DFT results

Q: What does HSE06 hybrid DFT give for SnSe (tin(II) selenide) [P6₃mc] (remark: doubtful: it includes the strain energy of another functional's geometry)?
A: The formation energy is -0.3 eV per atom.
When SnSe (Pnma) is measured, the formation enthalpy is -83.27 kJ/mol (298 K, Knudsen effusion mass spectrometry).

Task: estimate the HSE06 hybrid DFT result for YbTlSe₂ [P6₃/mmc] (remark: 4f levels left out).
Answer: computed band gap 1.5 eV

Q: What does DFT (PBEsol) give for Ga5P3As2 [C2]?
A: The volume is 21 Å³ per atom.

Q: What does mBJ give for double perovskite Sr2AlTaO6 [Fm-3m]?
A: The onset of strong absorption (10 per μm) is 5.625 eV, the reflectance at 589 nm is 10.45 %, the refractive index at 589 nm is 1.956, the extinction coefficient at 589 nm is 0.000, the refractive index at 193 nm is 2.174 and the extinction coefficient at 193 nm is 1.501.

Task: estimate the DFT-LDA result for Co₃YB₂ [P6/mmm].
Answer: computed band gap 0.0 eV
Experiment gives it a band gap of 0 eV (a metal, no gap).

Q: What does r2SCAN meta-GGA give for BaFePtO6 [P-31c] (spins ferromagnetic)?
A: The computed band gap is 0.0 eV.

Task: estimate the r2SCAN meta-GGA result for IrFeV₄Ta₂ [Pm] (+0.5% axial strain in the [010] direction).
Answer: density of states within about 0.2 eV of the Fermi level 0.630 states/eV per atom, energy relative to the unstrained cell 0.488 meV/atom and uniaxial stress, positive in tension 1.950 GPa

Task: estimate the v2-sregTM result for Y2PdAu3Ga4 [P-4m2] (on the lattice of Y2PdCu3Ga4).
Answer: density of states within about 0.2 eV of the Fermi level 0.445 states/eV per atom

Task: estimate the DFT (PBEsol) result for HgNa₂SiS₃Se [Cm].
Answer: density 4.059 g/cm³, mean distance to the nearest neighbour 2.362 Å, lattice constant a 7.637 Å, lattice constant b 7.716 Å, lattice constant c 6.631 Å and β of the conventional cell 109.7 °

Task: estimate the M08-SO result for ZnCdMg₂Te₄ [I4̄2m] (biaxial ε_∥ = +2%, (001) plane).
Answer: computed band gap 3.5 eV

Q: What does DFT (PBEsol) give for TiCrSiC₃ [P3m1] (using the WTiSiC₃ cell parameters)?
A: The bulk modulus is 144 GPa.

Task: estimate the PET-MAD-S 1.6 (machine-learned potential) result for Ga₃InSb₂As₂ [P3m1] (ε = +3.6% along [11̄00], all other strain components zero).
Answer: energy relative to the unstrained cell 9.651 meV/atom and uniaxial stress, positive in tension 3.067 GPa

Q: What does r2SCAN meta-GGA give for Y₅Ge₂O₁₂ [C2/m]?
A: The volume is 13 Å³ per atom.

Q: What does MACE-MPA-0 (machine-learned potential) give for Ce₂N₂Cl₅ [Cmmm] (at 4 gigapascals)?
A: The volume is 25 Å³ per atom.

Task: estimate the HSE06 hybrid DFT result for ε-indium sulphide (-1% axial strain in the [112̄0] direction).
Answer: lattice constant a 6.594 Å, lattice constant c 17.71 Å, density 4.906 g/cm³, mean distance to the nearest neighbour 2.551 Å, shortest distance from In to its first shell of neighbours 2.548 Å and longest distance from In to its first shell of neighbours 2.718 Å
Experimentally, unstrained In2S3 (I41/amd) has a density of 4.63 g/cm³. Experimentally, unstrained In2S3 (R-3c) has a = 6.561, c = 17.57 Å (diffraction).

Q: What does r2SCAN meta-GGA give for Zr₃TiC₃ [R3m] (using the TiNb₃C₃ cell parameters)?
A: The mean distance to the nearest neighbour is 2.160 Å and the mean distance from the Zr site to its first shell of neighbours is 2.254 Å.

Task: estimate the Stillinger-Weber (force field) result for Zn₂Cd₂SeTe₃ [Fmm2] (Fmm2 configuration).
Answer: volume 29 Å³ per atom

Task: estimate the SCC-DFTB+LJ (tight binding) result for C₂₂H₁₂S₂ [P2₁] (sheared by +3% between the [010] and [100] axes) (remark: doubtful: the cells may differ in a second way, such as a distortion that only some of them made, so their differences needn't come from the stated change).
Answer: electron effective mass 6.17 electron masses

Task: estimate the BEEF-vdW result for FeRuSr₂O₆ [C2/m] (remark: doubtful: the result may owe much to the strain of another method's geometry).
Answer: largest spin moment on one atom 3.731 μB

Task: estimate the r2SCAN+D4 result for tetrafluoromethane phase II (at 0.5 gigapascals).
Answer: computed band gap 10.5 eV

Task: estimate the PET-OMat-S+D3(BJ) (machine-learned potential) result for CH₆BF₄N₃ [R3m] (at 1 gigapascals).
Answer: volume 9 Å³ per atom
Measurements on CH6BF4N3 (R3m) at ambient pressure find a volume of 9.73 Å³/atom (diffraction).

Q: What does HSE06 hybrid DFT give for GeCO₄ [I4̄]?
A: The formation energy is -1.4 eV per atom.

Q: What does r2SCAN meta-GGA give for Ti₂ZrN₃ [I4/mmm] (ε = -2.25% along [110], all other strain components zero)?
A: The mean distance to the nearest neighbour is 2.086 Å, the shortest distance from Zr to its first shell of neighbours is 2.144 Å and the longest distance from Zr to its first shell of neighbours is 2.223 Å.

Task: estimate the DFT (PBEsol) result for Pt₄WNb₃Si₄ [Pm].
Answer: formation energy -0.7 eV per atom